Simulation summary

When La₅Y₃Sb₈ in R3̄m is calculated with r²SCAN, the cell length a is 9.110 Å and the lattice parameter c is 22.24 Å. We ran PET-OMAD-S (machine-learned potential) on HfSi₂ (hafnium disilicide) in P2₁/m and found that its average volume per atom is 16 Å³/atom. When HfSi2 (Cmcm) is measured, the volume is 16.23 Å³/atom (diffraction). When a Na substitutional on Ca (NaCa) in CaFe₂Ni₃ in P6/mmm (substitution level 1/6) is calculated with BEEF-vdW (remark: doubtful: it includes the strain energy of another functional's geometry), the substitution energy E_sub is 1.5 eV. When Ir₈In in I4/mmm is calculated with r2SCAN+SOC, the mean density of states in a window of roughly ±0.2 eV centred on EF is 1.044 states/eV per atom.